Calculated properties

formula & symmetry & case & method & remark & highest optical phonon frequency at Γ [cm^-1] & lab value \\
\hline
Sr3CdS4 & Pm-3m & - & rev-vdW-DF2 & without LO-TO splitting & 241 & - \\
LaBi4AgS8 & R3m & - & DFT (r2SCAN) & without LO-TO splitting & 307 & - \\
Pd2Cu & I4/mmm & - & DFT (r2SCAN) & without LO-TO splitting & 220 & - \\
Ca2Pt5AuAl4 & Cmmm & +0.75% uniaxial strain along [001] & CHGNet 0.3.0 (machine-learned potential) & without LO-TO splitting & 314 & - \\
CsCaSbBr6 & P312 & - & DFT (PBEsol) & without LO-TO splitting & 215 & - \\
SrCaHg2Sn2 & P3m1 & - & HSE12s & without LO-TO splitting & 175 & - \\
Ca2AgSb & Fm-3m & - & PET-MAD-S 1.6+D3(BJ) (machine-learned potential) & without LO-TO splitting & 179 & - \\
Sr2Cu & Pnnm & - & MACE-MPA-0 (machine-learned potential) & without LO-TO splitting & 132 & - \\
Ge3Si7 & R3m & +1.5% biaxial strain in the (0001) plane & hybrid DFT (HSE06) & without LO-TO splitting & 504 & Ge3Si7 (alloy, Fd-3m): highest zone-centre phonon = 499 cm⁻¹ (film, Raman) \\
In4BAs5 & R3m & on the lattice of In4BSb5 & DFT (PBEsol) & without LO-TO splitting & 518 & - \\
Cd2Zn4S3Se3 & P3m1 & - & DFT (r2SCAN) & without LO-TO splitting & 325 & - \\
CsKScBiSe4 & P2/m & - & DFT (r2SCAN) & without LO-TO splitting & 232 & - \\